First-principles data

At the PET-OMat-S (machine-learned potential) level, Al3 Co3 Ti1 W1 (space group P-4m2) shows a bulk elastic modulus of 155 GPa.
At the PET-MAD-S 1.6 (machine-learned potential) level, Ge7 Si3 (space group R3m) shows a bulk elastic modulus of 71 GPa.
According to MACE-MPA-0 (machine-learned potential), Hf1 O6 Ti1 V1 (space group P3m1) has a bulk elastic modulus of 244 GPa.
At the PBE+D3(BJ) level, Ga4 S2 Se1 Te1 (space group P3m1) shows a bulk elastic modulus of 32 GPa.
Measurements on O4 Si1 Zr1 (zircon, I41/amd) find a bulk modulus of 224.9 GPa (single crystal, 300 K, single-crystal X-ray diffraction in diamond-anvil cell). At the GGA-PBE level, O4 Si1 Zr1 (space group Cmmm) shows a bulk elastic modulus of 231 GPa.
At the MACE-MPA-0 (machine-learned potential) level, RhAl4 (space group I4/m) shows a bulk elastic modulus of 129 GPa.
According to vdW-DF-C09, Cl1 Cs2 F1 (space group P4/mbm) has a bulk elastic modulus of 24 GPa.
According to SevenNet-l3i5 (machine-learned potential), Co2 Pt1 Ru1 Si8 (space group P4/mmm) (remark: doubtful: it relaxed to a cell whose proportions differ from the given one's by over 8%) has a bulk elastic modulus of 165 GPa.
According to GGA-PBE, Ta5W2C7 (space group R-3m) has a bulk elastic modulus of 334 GPa.
Experimentally, HgTe (F-43m) has a bulk modulus of 43 GPa (zincblende). At the GGA-PBEsol level, HgTe (space group F-43m) shows a bulk elastic modulus of 42 GPa.
At the GGA-PBEsol level, Ge1 Si1 (space group Imm2) shows a bulk elastic modulus of 81 GPa.
As measured, ZrO2 (cubic, Fm-3m) has a bulk modulus of 239 GPa (film, nanostructure, nanocrystalline, 5-10 nm grains, stabilizer-free, derived from indentation, nanoindentation). At the GGA-PBE level, cubic ZrO₂ shows a bulk elastic modulus of 236 GPa.
At the SevenNet-l3i5 (machine-learned potential) level, O4 Si1 Sn1 (space group Cmmm) shows a bulk elastic modulus of 216 GPa.
At the DFT-LDA level, Ca3 Na2 Te4 (space group P-43m) shows a bulk elastic modulus of 22 GPa.
Measurements on Hf1 N1 (rock salt, Fm-3m) find a bulk modulus of 306 GPa (from single-crystal elastic constants). At the RPBE level, Hf1 N1 (space group P6₃mc) shows a bulk elastic modulus of 180 GPa.
According to PET-OMat-S (machine-learned potential), Cd3HgZn2S6 (space group Cm) has a bulk elastic modulus of 56 GPa.